Ga4P3As (space group P-43m, cubic)
functional: SOGGA11-X
calculated E_g: 3.7 eV
experimental value: GaP0.75As0.25 (alloy, F-43m): band gap 2.12 eV (300 K, indirect, single-crystal epitaxial film, optical measurement)

Ba3Sr3As2PBr3 (space group Cm, monoclinic)
functional: PBEsol+D3(BJ)
mean atomic volume: 32 A^3/atom

Ga2AlP2Sb (space group I-4m2, tetragonal)
functional: DFT (PBEsol)
electron band mass: 0.10 mₑ

GeSb2Te4 (GST124) (space group R3m, rhombohedral), +2% uniaxial strain along [11-20]
functional: rVV10
mean atomic volume: 34 A^3/atom

HfZrN2 (space group P-3m1, trigonal)
functional: SevenNet-0 (machine-learned potential)
min. optical phonon freq. at Γ (imag. as negative): 83.63 cm^-1

GaIn2BAs4 (space group P3m1, trigonal)
functional: PET-OMAD-S (machine-learned potential)
enthalpy of formation: 0.1 eV per atom

CsI2 (space group C2/m)
functional: DD-r²SCANH
calculated E_g: 3.2 eV

ScCo3Al4 (space group Im-3m, cubic)
functional: MS-B86bl
mean atomic volume: 14 A^3/atom

Ti3Sb (space group Pm-3m)
functional: rev-vdW-DF2
mean atomic volume: 18 A^3/atom
experimental value: Ti3Sb (Pm-3n): volume 17.76 Å³/atom (diffraction)

AgZnGaS3 (space group Cm, monoclinic)
functional: DFT (PBEsol)
calculated direct gap E_g,dir: 0.760 eV

Ga2PSb (space group R3m, rhombohedral)
functional: MACE-MPA-0+D3(BJ) (machine-learned potential)
min. optical phonon freq. at Γ (imag. as negative): 37.85 cm^-1

LiAg3Sr4As4 (space group I-42m, tetragonal)
functional: hybrid DFT (HSE06)
D_calc: 5.565 g/cm³
average nearest-neighbor distance ⟨d_NN⟩: 2.937 angstrom
cell parameter a: 6.307 angstrom
lattice parameter c: 14.71 angstrom
mean Li–neighbor distance (4 nearest neighbors): 2.784 angstrom
mean Ag–neighbor distance (4 nearest neighbors): 2.827 angstrom

Sr2YScPt4Zn2 (space group C222, orthorhombic)
functional: DFT (PBEsol)
mean atomic volume: 21 A^3/atom

MgZnO2 (space group Pmmn, orthorhombic), +0.75% biaxial strain in the (100) plane
functional: rMGGAC
calculated E_g: 3.2 eV
experimental value: Mg0.5Zn0.5O (alloy): band gap 4.5 eV (film, metastable solid solution)

Ga2AlN3 (space group P3m1, trigonal), at 5 GPa
functional: QSGW
calculated direct gap E_g,dir: 4.731 eV
experimental value: Ga2AlN3 (alloy, P63mc): band gap 4.09 eV (film, photoluminescence peak)

LiAgS (space group Pmn2_1, orthorhombic)
functional: r²SCAN+D3(BJ)
mean atomic volume: 17 A^3/atom